Calculated properties

At the PBEsol level, In4PAsSb2 (R3m) (biaxially strained by +1% in the (0001) plane) shows a volume per atom of 31.1 Å³/atom. At the PBE+D3(BJ) level, WMoSe2Te2 (P-6m2) (biaxially strained by -0.75% in the (0001) plane) shows an ε_⊥ (normal to the (0001) plane) of 0.321 %. According to PBE, 10H-zinc sulfide (relaxed from P63mc polymorph 1) (remark: doubtful: it includes the strain energy of another functional's geometry) has an E_f of -0.81 eV/atom. When ZnS (sphalerite, F-43m) is measured, the formation enthalpy is -206 kJ/mol (298 K). At the GFN1-xTB (tight binding) level, 4H-silicon carbide (initial symmetry P63mc) shows a ΔE (vs. R3m phase) of 9.05 meV/atom. At the PBE+D2 level, cubic SrTiO3 (Pm-3m) (+2% biaxial strain in the (111) plane) shows a softest optical mode frequency at q = 0 (negative if unstable) of -174.4 cm^-1, a ⟨ε_∞⟩ of 6.344 and a long-wavelength index of refraction (isotropic average) of 2.519. Measurements on unstrained SrTiO3 (cubic perovskite, Pm-3m) find an electronic permittivity of 5.1 (single crystal, ellipsometry). Measurements on unstrained SrTiO3 (cubic, Pm-3m) find a refractive index of 2.41 (mean index). According to r2SCAN, cubic perovskite potassium zinc fluoride (-2.4% axial strain along [001] at fixed cross-section) has a softest optical mode frequency at q = 0 (negative if unstable) of 139.1 cm^-1, a ⟨ε_∞⟩ of 2.280, a long-wavelength index of refraction (isotropic average) of 1.510 and a signed birefringence (n_ε − n_ω) of -0.001. When unstrained KZnF3 (Pm-3m) is measured, the electronic permittivity is 2.17 (single crystal, infrared reflectivity at room temperature) and the refractive index is 1.53 (at 589 nm). According to HSEsol, WMoO4 (P-6m2) (-1% biaxial strain in the (0001) plane) has a computed bandgap of 1.33 eV. According to PBE, Si2CGe (Pm) (biaxially strained by -0.75% in the (001) plane) has a volume per atom of 15.0 Å³/atom.